Computed values

We ran DFT-PBE on cubic GeTe in Fm-3m and found that its length of lattice vector a is 6.018 angstrom, its density ρ is 6.102 g/cm3 and its mean nearest-neighbor separation is 3.009 angstrom. When GeTe (Fm-3m) is measured, a = 6.02 Å (cubic) and the density is 6.14 g/cm³ (halite). When the Sc-Fe-Pd compound ScFePd in Imma, #74 (fixed ScRuPd cell) is calculated with DFT-PBE, the mean nearest-neighbor separation is 2.690 angstrom and the average nearest-neighbor distance at the 6-coordinate Fe site is 2.601 angstrom. We ran DFT-PBEsol on barium calcium cadmium oxide (BaCaCd2O4) in P4/mmm, #123 (fixed SrCaCd2O4 cell) and found that its mean nearest-neighbor separation is 2.282 angstrom and its average nearest-neighbor distance at the 8-coordinate Ba site is 2.777 angstrom. We ran DFT (LDA) on a two-dimensional crystal of Sc2Se2Te and found that its reciprocal of the direction-averaged inverse hole effective mass is 0.169 mₑ. When sillimanite (Al2SiO5) in Pnma (-1.5% biaxial strain in the (100) plane) is calculated with SevenNet-0 (machine-learned potential), the volume per atom is 10.6 Å^3/atom. As measured, unstrained Al2SiO5 (Pnma) has a volume of 10.38 Å³/atom (298 K, diffraction). When tantalum manganese antimonide (Ta3Mn3Sb2) in Pmm2, #25 is calculated with WC (remark: doubtful: it includes the strain energy of another functional's geometry), the heat of formation is 0.15 eV/atom. When indium gallium aluminum antimonide (In2Ga3AlSb6) in P3m1, #156 is calculated with DFT-PBEsol, the heat of formation is -0.07 eV/atom. We ran DFT-HSE06 on a two-dimensional crystal of manganese bismuth sulfide (MnBi2S4) and found that its electron affinity χ is 4.38 eV. When the Y-Co-Ga compound Y2CoGa8 in P4/mmm, #123 (+2% [001] uniaxial strain) is calculated with DFT-r2SCAN, the calculated electronic band gap is 0.00 eV. We ran DFT-r2SCAN on hafnium tungsten oxide (HfWO5) in Pmn21, #31 (+2% isotropic strain within the (100) plane) and found that its reciprocal of the direction-averaged inverse hole effective mass is 1.540 mₑ and its mean in-plane stress (negative in compression) is 6.357 GPa. We ran DFT (LDA) on cubic Ba2BiTaO6 in Fm-3m, #225 (+0.75% [001] uniaxial strain) and found that its calculated electronic band gap is 2.55 eV. Measurements on Ba2BiTaO6 (R-3) find a band gap of 3.2 eV (film, 40 nm, optical absorption). When NiCu2AuSn2 in I4mm (on the lattice of AgCu2AuSn2) is calculated with DFT-PBEsol, the mean nearest-neighbor separation is 2.589 angstrom and the average nearest-neighbor distance at the 9-coordinate Ni site is 2.710 angstrom.